First-principles data

Formula, Symmetry, System, Theory, Remark, Result, measured
ScBi4Mn3O12, C2, -, r2SCAN, -, largest spin moment on one atom 3.790 μB, -
SbNi2AlO6, R3, -, PBE, -, largest spin moment on one atom 1.474 μB, -
Sr3TiRuO7, I4mm, -1.5% (110) biaxial strain, PBEsol, doubtful, largest spin moment on one atom 0.180 μB, -
AgCrVO4, Cmcm, -, PBE+U, -, largest spin moment on one atom 3.670 μB, -
Na4MnSiF12, R-3m, -, optB86b-vdW, -, largest spin moment on one atom 2.696 μB, -
VOCl, Pmmn, -, LDA, doubtful: it relaxed to a cell whose proportions differ from the given one's by over 8%, largest spin moment on one atom 2.054 μB, "ordered moment = 1.48 μB (orthorhombic, for V, 4 K)"
CrBr3, -, "sheet, +0.5% biaxial strain in its plane", HSE06, -, largest spin moment on one atom 2.989 μB, -
Ge2VSbSe5, P3m1, -, HSE03, -, largest spin moment on one atom 2.017 μB, -
CsMnOF3, Pbam, -, PBE+U, -, largest spin moment on one atom 3.800 μB, -
CaCu5-type LaNi5, -, 8 GPa, WC, doubtful: the smearing may have much effect on the result, largest spin moment on one atom 0.000 μB, -
Eu2Rh5Si4, Fmmm, -, PBE+U, -, largest spin moment on one atom 6.710 μB, -
Sr3CaMn2O8, P4mm, -, r2SCAN, -, largest spin moment on one atom 2.770 μB, -
LiNbO3-type GaFeO3, R3c, -, PBEsol, not the ground state, largest spin moment on one atom 3.999 μB, "GaFeO3 (Pna21): ordered moment = 4.5 μB (for Fe, Fe2 site)"
BaCaFeNbO6, F-43m, -, AM05, not the ground state, largest spin moment on one atom 3.905 μB, -
MnBi2S4, -, two-dimensional structure, PBEsol+U, -, largest spin moment on one atom 4.532 μB, -
Nb5V2Ni6, R-3m, -, PBE, -, largest spin moment on one atom 0.000 μB, -
Sr3ScCrO6, R-3c, -, r2SCAN, -, largest spin moment on one atom 2.810 μB, -
spinel MgCr2O4, -, -, PBEsol, not the ground state, largest spin moment on one atom 2.835 μB, "ordered moment = 2.63 μB (for Cr, 4.2 K)"
VIn3O6, R3, -, PBEsol, doubtful, largest spin moment on one atom 1.386 μB, -
LaYCr2O6, P4/mmm, on the lattice of LaYTi2O6, LDA, -, largest spin moment on one atom 2.825 μB, -
BaMnAsCl, Cm, "(001) plane strained biaxially by +3.6%, remaining dimensions unchanged", HSE06, -, largest spin moment on one atom 4.468 μB, -
K2Fe4GeO9, C2, -, PBE+U, -, largest spin moment on one atom 4.220 μB, -
La2NiO4, Fmmm, "(110) plane strained biaxially by +2.4%, remaining dimensions unchanged", PBEsol, -, "largest spin moment on one atom 1.185 μB; energy relative to the unstrained cell 15.81 meV/atom; mean in-plane stress, positive in tension 8.000 GPa", "unstrained La2NiO4 (P42/ncm): ordered moment = 1.7 μB (for Ni, roughly)"
SrCaFeBiO6, F-43m, on the lattice of BaCaFeBiO6, PBEsol, -, largest spin moment on one atom 2.494 μB, -